First-principles data

According to PBEsol, NaGe5 (P-421m) (+2% uniaxial strain along [110]) has a volume of 20.8 Å³/atom.
According to PBE+D3(BJ), Mo2N (R-3m) has a volume of 11.8 Å³/atom. Measurements on Mo2N (I41/amd) find a volume of 11.76 Å³/atom (diffraction).
According to PBE+D4, HgCdSTe (P3m1) has a volume of 30.2 Å³/atom.
According to MACE-MPA-0+D3(BJ) (machine-learned potential), TeO3 (R-3c) has a volume of 11.8 Å³/atom. When it is measured, the volume is 11.35 Å³/atom (diffraction).
According to PBE, rhombohedral LaGaO3 (R-3c) (-1.2% biaxial strain in the (0001) plane) has a volume of 12.0 Å³/atom. Experiment gives unstrained LaGaO3 (R-3c) a volume of 11.91 Å³/atom (diffraction).
According to PBE, LiTiO3 (P4mm) has a volume of 11.9 Å³/atom.
According to GFN1-xTB (tight binding), CdZnGa4O8 (F-43m) has a volume of 11.9 Å³/atom.
At the PBE+D3 level, 2H-CuAlO2 (P63/mmc) (under 5 GPa) shows a volume of 9.8 Å³/atom. When CuAlO2 (P63/mmc) at ambient pressure is measured, the volume is 9.99 Å³/atom (diffraction).
At the PBEsol level, Mo2GaC MAX phase (biaxial ε∥ = +1.2%, (0001) plane) shows a volume of 13.1 Å³/atom.
According to r2SCAN+rVV10, TaSTe (P-6m2) has a volume of 23.1 Å³/atom.
According to rigid-ion Morse (force field), SnSi2O6 (C2) (biaxial ε∥ = -2.25%, (001) plane) has a volume of 14.2 Å³/atom.
At the GFN1-xTB (tight binding) level, Mo4S7Se (P3m1) (under 4 GPa) (remark: doubtful: it relaxed to a cell whose proportions differ from the given one's by over 8%) shows a volume of 17.1 Å³/atom.
According to r2SCAN, tetragonal perovskite KNbO3 has a volume of 13.0 Å³/atom. Experimentally, it has a volume of 12.98 Å³/atom (diffraction).
At the PBE+D3(BJ) level, Ga8SeS7 (P3m1) (under 2 GPa) shows a volume of 20.8 Å³/atom.
At the PBE level, SnMoO5 (Pm) shows a volume of 14.0 Å³/atom.
According to MACE-MPA-0 (machine-learned potential), KLaHf2O6 (P4/mmm) has a volume of 14.0 Å³/atom.
At the vdW-DF2 level, zinc blende AlP (biaxial ε∥ = +3%, (111) plane) shows a volume of 23.1 Å³/atom.
According to PBE, MgInAlO4 (R3m) (under 3 GPa) has a volume of 11.3 Å³/atom.
According to r2SCAN, TaN (I41md) (biaxial ε∥ = -1%, (001) plane) has a volume of 10.7 Å³/atom. In the lab, unstrained TaN (P6/mmm) shows a volume of 11.31 Å³/atom (diffraction).
According to MACE-MPA-0 (machine-learned potential), InAlGa2S6 (Cm) has a volume of 20.9 Å³/atom.
At the AM05 level, TiMo (Cmmm) shows a volume of 15.5 Å³/atom.
According to PBEsol, Cd2ZnSe3 (P3m1) (biaxial ε∥ = +1.5%, (11-20) plane) has a volume of 26.6 Å³/atom.
According to PBE, LaYSc2O6 (R32) (under 8 GPa) has a volume of 12.5 Å³/atom.
At the rev-vdW-DF2 level, Hf2PtS2Se4 (P3m1) shows a volume of 22.7 Å³/atom.
At the PET-OMat-S (machine-learned potential) level, NiCuZn2 (Pmmm) (biaxial ε∥ = -1.2%, (010) plane) shows a volume of 12.4 Å³/atom.
At the PBE level, Sc2AlN3 (P-3m1) shows a volume of 10.5 Å³/atom.
According to PET-OMAD-S (machine-learned potential), SiSeH2 (P4/mmm) has a volume of 13.5 Å³/atom.
According to PET-OMAD-S (machine-learned potential), CdZnO2 (P3m1) (biaxial ε∥ = +1.2%, (0001) plane) has a volume of 14.0 Å³/atom.
At the PBEsol level, CaAl2Ge2 (P-3m1) shows a volume of 21.2 Å³/atom. As measured, CaAl2Ge2 (P-3m1) has a volume of 21.68 Å³/atom (293 K, diffraction).
At the PET-MAD-S 1.6 (machine-learned potential) level, HfNbCN (P4/mmm) shows a volume of 11.5 Å³/atom.
According to rev-vdW-DF2, Ag2HfMoF12 (Cmmm) (remark: doubtful) has a volume of 15.8 Å³/atom.
At the LDA level, Sn3S2Te (I4/mmm) shows a volume of 25.7 Å³/atom.